Computed values

| formula | space group | case | measured | method | result |
|---|---|---|---|---|---|
| Hf-Cr-Ir compound Hf₂CrIr | P4/mmm, no. 123 | - | - | r²SCAN+rVV10 | mean density of states in a window of roughly ±0.2 eV centred on E_F 0.563 states/eV per atom; ⟨v_F⟩ 3.680 10⁵ m/s; near-E_F spin polarization -53.37 %; largest local magnetic moment (spin contribution) 1.706 Bohr magnetons |
| Ir-Ni compound Ir₅Ni₄ | I4/mmm, no. 139 | in the unit cell of Co₅Ni₄ | - | r²SCAN | mean density of states in a window of roughly ±0.2 eV centred on E_F 1.310 states/eV per atom |
| TaFeLaBaO₆ | Cm, no. 8 | in the unit cell of BaLaFeBiO₆ | - | GGA-PBEsol | mean density of states in a window of roughly ±0.2 eV centred on E_F 0.503 states/eV per atom; near-E_F spin polarization -100 %; largest local magnetic moment (spin contribution) 3.580 Bohr magnetons |
| Ru-Ni-Al compound Ru₂NiAl | Fm3̄m, no. 225 | - | - | LDA | mean density of states in a window of roughly ±0.2 eV centred on E_F 1.145 states/eV per atom; ⟨v_F⟩ 2.745 10⁵ m/s |
| NiAs-type SnIr | - | -1.5% equibiaxial strain in (112̄0) | - | LDA (VWN) | mean density of states in a window of roughly ±0.2 eV centred on E_F 0.419 states/eV per atom; ⟨v_F⟩ 7.338 10⁵ m/s |
| L21 AlCo₂Ti | - | - | ordered moment 0.35 μB (for Co) | LDA | mean density of states in a window of roughly ±0.2 eV centred on E_F 0.750 states/eV per atom; ⟨v_F⟩ 2.542 10⁵ m/s; near-E_F spin polarization 23.73 %; largest local magnetic moment (spin contribution) 0.387 Bohr magnetons |
| Nb₅C₄N | R3̄m, no. 166 | under 5 GPa pressure | - | r²SCAN | mean density of states in a window of roughly ±0.2 eV centred on E_F 0.364 states/eV per atom |
| Cr-Ru compound Cr₂Ru | Fd3̄m, no. 227 | - | - | WC | mean density of states in a window of roughly ±0.2 eV centred on E_F 0.773 states/eV per atom |